Simulation summary

We ran DFT-r2SCAN on Ra4TiO6 [#63] and found that its heat of formation is -2.91 eV/atom.
When Dy2ZnGa2O7 [Pnnm] is calculated with DFT-r2SCAN, the heat of formation is -2.77 eV/atom.
When TiInB [#187] is calculated with DFT-r2SCAN, the calculated density is 6.38 g/cm^3, the energy above the convex hull of competing phases is 59 meV atom⁻¹, the cohesion energy is 5.06 eV/atom and the electronic DOS g(EF) is 0.38 per eV per atom.
When the (311) surface of Y3Ni11 [Fm-3m] is calculated with DFT-r2SCAN, the specific surface energy is 1.64 J m⁻².
We ran DFT-r2SCAN on CoAlO3 [#155] and found that its calculated density is 5.25 g/cm^3, its energy above the convex hull of competing phases is 30 meV atom⁻¹ and its cohesion energy is 5.66 eV/atom.
When the Li4MgCd2ZnTe4Br4 (100) surface [#26] is calculated with DFT-r2SCAN, the specific surface energy is 0.21 J m⁻².
When Sr16Bi8AuSc7O48 [#2] is calculated with r2SCANh, the theoretical fundamental gap including spin–orbit effects is 1.41 eV, the calculated density is 6.57 g/cm^3 and the energy above the convex hull of competing phases is 24 meV atom⁻¹.
When the GaZr3N2 (10-10) surface [#194] is calculated with DFT-r2SCAN, the ΔE_H* (r2SCAN) is -0.86 eV.
We ran DFT-r2SCAN on Mg4BeGa6Al4Te20 [C2] and found that its volume per atom is 32.0 A^3/atom.
We ran r2SCAN+rVV10 on the Zr15Ag2Hg2Sb (0001) surface [#166] and found that its specific surface energy is 1.82 J m⁻².
When orthorhombic perovskite BaTiO3 is calculated with DFT-r2SCAN, the volume per atom is 13.0 A^3/atom. Experimentally, it has a volume of 12.87 Å³/atom (diffraction).
When AlGe2VO8 [#65] is calculated with r2SCAN+rVV10, the magnetic moment per atom is 0.00 μB per atom.